Calculated properties

Task: estimate the MACE-MPA-0 (machine-learned potential) result for triclinic GaAlZn2Ag2Se6 (P1, no. 1) (under uniaxial strain of -1.5% in the [010] direction).
Answer: volume per atom 24.9 Å³ per atom

Q: What does r2SCAN meta-GGA give for tetragonal ordered InAs0.2Sb0.8 (I-4, no. 82)?
A: The volume per atom is 33.8 Å³ per atom.

Q: What does MEAM (force field) give for L12 PtNi3 (Pm-3m) (-1% biaxial strain in the (111) plane)?
A: The volume per atom is 11.8 Å³ per atom.

Q: What does r2SCAN meta-GGA give for WMn2B4 (Immm) (+1.5% biaxial strain in the (010) plane) (remark: doubtful)?
A: The volume per atom is 8.7 Å³ per atom.

Task: estimate the DFT (PBEsol) result for cubic Co (Pm-3n, no. 223).
Answer: volume per atom 10.6 Å³ per atom
In experiments on Co (Fm-3m), the volume is 11.13 Å³/atom (291 K, diffraction).

Q: What does HSE12 give for monoclinic Cu6Ni (C2/m, no. 12) (under uniaxial strain of -0.75% in the [010] direction)?
A: The volume per atom is 11.7 Å³ per atom.

Q: What does WC give for orthorhombic GaIn5As3Sb3 (Pmm2, no. 25)?
A: The volume per atom is 30.9 Å³ per atom.

Task: estimate the r²SCAN0 result for tetragonal AlLi2BSe4 (I-4, no. 82).
Answer: volume per atom 20.2 Å³ per atom

Task: estimate the r2SCAN meta-GGA result for SnGeP2 (I-42d).
Answer: volume per atom 22.7 Å³ per atom

Q: What does PET-OMAD-S+D3(BJ) (machine-learned potential) give for monoclinic TiSeS4 (P2/m, no. 10) (under biaxial strain of -3.6% in the (100) plane)?
A: The volume per atom is 17.4 Å³ per atom.

Task: estimate the HSE06+D3(BJ) result for triclinic C4N5S3 (P-1, no. 2) (at p = 4 GPa).
Answer: volume per atom 11.6 Å³ per atom
Experiment gives C4N5S3 (P-1) at ambient pressure a volume of 14.26 Å³/atom (293 K, diffraction).

Task: estimate the r2SCAN meta-GGA result for rhombohedral In2AgAu2Pd3 (R3m, no. 160).
Answer: volume per atom 17.1 Å³ per atom

Q: What does r2SCAN meta-GGA give for Au2InPd7Sn2 (Cm) (at 20 GPa)?
A: The volume per atom is 15.1 Å³ per atom.

Task: estimate the AM05 result for CsH3Cd2S2O10 (C2/m).
Answer: volume per atom 13.2 Å³ per atom

Q: What does HSE12s give for orthorhombic ZnPdLa (Pnma, no. 62)?
A: The volume per atom is 22.1 Å³ per atom.

Task: estimate the DFT (PBEsol) result for orthorhombic Al2RuSr (Cmcm, no. 63).
Answer: volume per atom 21.3 Å³ per atom

Task: estimate the r2SCAN meta-GGA result for MnSiN2 (P63/mmc) (remark: not the ground state).
Answer: volume per atom 10.1 Å³ per atom
Experiment gives MnSiN2 (Pna21) a volume of 10.83 Å³/atom (diffraction).

Task: estimate the r²SCAN+rVV10 result for La6Mn2InGaS14 (P3) (spins alternating (0001) planes).
Answer: volume per atom 23.1 Å³ per atom

Q: What does r2SCAN meta-GGA give for La2InO2 (I4/mmm)?
A: The volume per atom is 24.5 Å³ per atom.

Task: estimate the HSE06 hybrid DFT result for MoPt3Si5 (P3m1).
Answer: volume per atom 16.1 Å³ per atom

Q: What does WC give for cubic PtCoAs (F-43m, no. 216)?
A: The volume per atom is 14.9 Å³ per atom.

Q: What does DFT (PBEsol) give for tetragonal SrZrO3 (I4/mcm) (at 3 GPa)?
A: The volume per atom is 13.4 Å³ per atom.
Measurements on SrZrO3 (Pnma) at ambient pressure find a volume of 13.79 Å³/atom (diffraction).

Task: estimate the DFT (PBEsol) result for cubic SnAg4Ba (F-43m, no. 216).
Answer: volume per atom 21.6 Å³ per atom

Task: estimate the MACE-MPA-0 (machine-learned potential) result for Ga3Al4P6As (R3m) (+3.6% biaxial strain in the (0001) plane).
Answer: volume per atom 22.2 Å³ per atom